formula, symmetry, system, expt., theory, mean atomic volume [Å³/atom]
CaSrTa2O6, #123, -, -, DFT (PBE), 13.0
TeMoO6, P4/mbm, -, -, PET-OMat-S (machine-learned potential), 13.4
DyLaRu6C4, #191, +1.2% (11-20) biaxial strain, -, PET-OMat-S (machine-learned potential), 13.1
WMo6C7, #187, +0.8% (11-20) biaxial strain, -, MACE-MPA-0 (machine-learned potential), 10.4
Sc3BBi, Pm-3m, -, -, r2SCAN+rVV10, 20.4
ordered Mg0.5Zn0.5O, #31, +1% (001) biaxial strain, -, DFT (PBE), 12.5
Ba2CaHf3O9, #38, +2.4% uniaxial deformation along [100], -, PET-OMAD-S (machine-learned potential), 14.3
Sc4InAl3N8, C2/m, -, -, DFT (PBE), 10.6
Ba2ZrPbO6, Fm-3m, -0.75% biaxial strain in the (111) plane, -, DFT (PBEsol), 14.9
YAlN2, #166, -, -, DFT (r2SCAN), 11.4
Fe2S3, #167, +1.5% uniaxial deformation along [0001], -, DFT (r2SCAN), 13.9
Pb2ZrNbO6, #225, -, -, DFT (PBE), 14.1
NdFeCuSi3, #187, -, -, DFT (PBE), 15.0
ordered ZnS0.75Se0.25, #156, P = 3 GPa, -, Stillinger-Weber (force field), 20.0
Pb3ZrTi2O9, #99, -, -, LAK, 14.0
HgZnSSe, #160, -1.2% uniaxial deformation along [0001], -, Stillinger-Weber (force field), 23.7
HfZrC2O8, I-4m2, -, -, DFT (PBEsol), 9.2
PdPtCo2O4, P2/m, +1.5% biaxial strain in the (010) plane, -, DFT (PBE), 10.7
Al3GaAs4, P-43m, +4.5% biaxial strain in the (111) plane, -, DFT (PBE), 25.3
SiGe, P-6m2, -1% biaxial strain in the (10-10) plane, -, GFN1-xTB (tight binding), 22.9
NiSi2, #140, -, NiSi2 (Fm-3m): volume 13.17 Å³/atom (diffraction), rVV10, 12.8
ScGdO3, #156, -, ScGdO3 (Pnma): volume 12.47 Å³/atom (diffraction), DFT (PBEsol), 12.4
YbGeP2, P3m1, at 1 GPa, -, DFT (r2SCAN), 25.0
MgZnGeSb2, #187, P = 1.5 GPa, -, MACE-MPA-0 (machine-learned potential), 26.3